{"compound": "SnZrSe₄", "space_group": "I4̄, #82", "system": "+1% biaxial strain in the (001) plane", "method": "GLLB-SC", "harmonic mean of the directional hole effective masses [m0]": 0.946}
{"compound": "Li2GeTeO6", "space_group": "R3", "system": "-1.5% biaxial strain in the (11-20) plane", "method": "LDA", "remark": "doubtful", "harmonic mean of the directional hole effective masses [m0]": 1.927}
{"compound": "InBiSb₄Se₆Te₃", "system": "free-standing 2D crystal", "method": "PBEsol", "harmonic mean of the directional hole effective masses [m0]": 0.523}
{"compound": "KNaLi₂Se₂", "space_group": "P4mm, #99", "method": "PBE+D3(BJ)", "remark": "doubtful", "harmonic mean of the directional hole effective masses [m0]": 0.705}
{"compound": "KH₂PO₃S", "space_group": "Cm, #8", "system": "+1% biaxial strain in the (010) plane, other dimensions held", "method": "optB88-vdW", "remark": "doubtful", "harmonic mean of the directional hole effective masses [m0]": 6.589}
{"compound": "TiSiC2", "space_group": "P3m1", "method": "PBEsol", "harmonic mean of the directional hole effective masses [m0]": 1.577}
{"compound": "Zn₂SiMoO₇", "space_group": "Cm, #8", "system": "on the lattice of Cd2SiMoO7", "method": "PBEsol", "remark": "doubtful", "harmonic mean of the directional hole effective masses [m0]": 2.950}
{"compound": "theta-aluminum oxide", "space_group": "C2/m, #12", "system": "+0.8% biaxial strain in the (001) plane", "method": "SCAN", "harmonic mean of the directional hole effective masses [m0]": 3.760}
{"compound": "SnPbSSe", "space_group": "P3m1, #156", "method": "rev-vdW-DF2", "harmonic mean of the directional hole effective masses [m0]": 0.205}
{"compound": "orthorhombic germanium monosulfide", "space_group": "Pnma, #62", "system": "+3% biaxial strain in the (100) plane", "method": "rSCAN", "remark": "doubtful", "harmonic mean of the directional hole effective masses [m0]": 0.529, "expt.": "unstrained GeS (orthorhombic layered, Pnma): hole mass 2.44 m_e (along c, 77 K, ARPES)"}
{"compound": "MgZn₅Se₆", "space_group": "R3, #146", "method": "PBEsol", "harmonic mean of the directional hole effective masses [m0]": 0.299}
{"compound": "Cs2SnGeBr6", "space_group": "P4/m", "method": "PBEsol", "remark": "doubtful: the gap is so narrow that the bands may be inverted", "harmonic mean of the directional hole effective masses [m0]": 0.030}
{"compound": "Y₂ScInN₄", "space_group": "R3m, #160", "system": "at 8 GPa", "method": "PBEsol", "harmonic mean of the directional hole effective masses [m0]": 0.414}
{"compound": "Cd2Zn2S3Se", "space_group": "P3m1", "system": "+1.2% uniaxial strain along [1-100]", "method": "PBE+D3(BJ)", "harmonic mean of the directional hole effective masses [m0]": 0.403, "E_strained − E_unstrained [meV per atom]": 0.591, "uniaxial normal stress (compression negative) [GPa]": 0.639}
{"compound": "WMoO₆", "system": "free-standing 2D crystal, +1.5% uniaxial strain along a shortest lattice vector, other dimensions held", "method": "PBE", "harmonic mean of the directional hole effective masses [m0]": 1.229, "E_strained − E_unstrained [meV per atom]": 1.609, "uniaxial membrane stress (negative in compression) [N/m]": 2.521}
{"compound": "MgBe₂Zn₃Se₆", "space_group": "P31m, #157", "method": "PBE", "harmonic mean of the directional hole effective masses [m0]": 0.387}